YSc2Al [P4/mmm] was studied in r2SCAN, where its cell volume per atom equals 23.7 Å³/atom.
Experimentally, SiP (Cmc21) has a volume of 20.64 Å³/atom (293 K, diffraction). silicon phosphide [P6_3/mmc] was studied in r2SCAN+rVV10, where its cell volume per atom equals 20.6 Å³/atom.
NdPtAl3 [I4mm] was studied in r2SCAN+rVV10, where its cell volume per atom equals 19.6 Å³/atom.
Ba2ZnP2 [Ibam] was studied in r2SCAN+rVV10, where its cell volume per atom equals 28.2 Å³/atom.
Within r2SCAN, LiNi2Ir [Cmmm] is found to have a cell volume per atom of 11.7 Å³/atom.
Within HSE06, cubic spinel zinc indate is found to have a cell volume per atom of 12.7 Å³/atom.
Within HSE06, Bi14CrO24 [P1] is found to have a cell volume per atom of 17.1 Å³/atom.
Within r2SCAN, MgGa2GeN4 [I-42m] is found to have a cell volume per atom of 11.6 Å³/atom.
Na2Zn2Si2O7 [C222_1] was studied in r2SCAN, where its cell volume per atom equals 12.3 Å³/atom.
Within r2SCAN, TiCoNi2 [Amm2] is found to have a cell volume per atom of 11.4 Å³/atom.
Experimentally, YCo2B2 (I4/mmm) has a volume of 11.84 Å³/atom (diffraction). YCo2B2 [I4/mmm] was studied in r2SCAN, where its cell volume per atom equals 11.8 Å³/atom.
Within r2SCAN, ScMn2Ga5 [I4/mmm] is found to have a cell volume per atom of 15.5 Å³/atom.
When As2Se3 (P21/c) is measured, the volume is 25.93 Å³/atom (diffraction). arsenic selenide [R-3m] was studied in vdW-DF-cx, where its cell volume per atom equals 22.5 Å³/atom.
Co2GaAl [Fm-3m] was studied in r2SCAN, where its cell volume per atom equals 11.5 Å³/atom.
When RhSi (P21/c) is measured, the volume is 13.04 Å³/atom (diffraction). cubic rhodium silicide [P2_13] was studied in r2SCAN, where its cell volume per atom equals 12.8 Å³/atom.
Experimentally, Ca(SCN)2 (C2/c) has a volume of 17.37 Å³/atom (diffraction). calcium thiocyanate [C2/c] was studied in r2SCAN, where its cell volume per atom equals 17.3 Å³/atom.
silver hexafluoroaluminate [C2/m] was studied in r2SCAN+rVV10, where its cell volume per atom equals 12.6 Å³/atom.
Within r2SCAN, ScZnAl [Immm] is found to have a cell volume per atom of 17.7 Å³/atom.
Within r2SCAN, cubic double perovskite strontium aluminum tantalate is found to have a cell volume per atom of 11.8 Å³/atom.
Within r2SCANh, BaO3 [Aea2] is found to have a cell volume per atom of 16.7 Å³/atom.
Ca3Fe2O7 [Cmc2_1] was studied in r2SCAN, where its cell volume per atom equals 11.3 Å³/atom.
Within r2SCAN+rVV10, Ti2TaMo2 [I4/mmm] is found to have a cell volume per atom of 16.4 Å³/atom.
germanium ditelluride [Ibam] was studied in rev-vdW-DF2, where its cell volume per atom equals 32.9 Å³/atom.
ScRhTe [F-43m] was studied in r2SCAN, where its cell volume per atom equals 20.6 Å³/atom.
Ti8O13 [R-3] was studied in r2SCAN, where its cell volume per atom equals 11.4 Å³/atom.
As measured, Bi4Ti3O12 (Fmmm) has a volume of 12.97 Å³/atom (diffraction). Within r2SCAN, tetragonal bismuth titanate is found to have a cell volume per atom of 12.5 Å³/atom.
Within rev-vdW-DF2, bismuth diselenide [C2/m] is found to have a cell volume per atom of 27.8 Å³/atom.
Ti2Si2O7 [C2/m] was studied in r2SCAN, where its cell volume per atom equals 11.0 Å³/atom.
Within r2SCAN+U, Ni2Ge3O8 [Cmce] is found to have a cell volume per atom of 10.3 Å³/atom.
Within r2SCAN+rVV10, Ga2SnSiS6 [Fdd2] is found to have a cell volume per atom of 23.2 Å³/atom.
Pm2O3 [Ia-3] was studied in r2SCAN, where its cell volume per atom equals 16.8 Å³/atom.
La2SnS5 [Pbam] was studied in r2SCAN+rVV10, where its cell volume per atom equals 22.5 Å³/atom.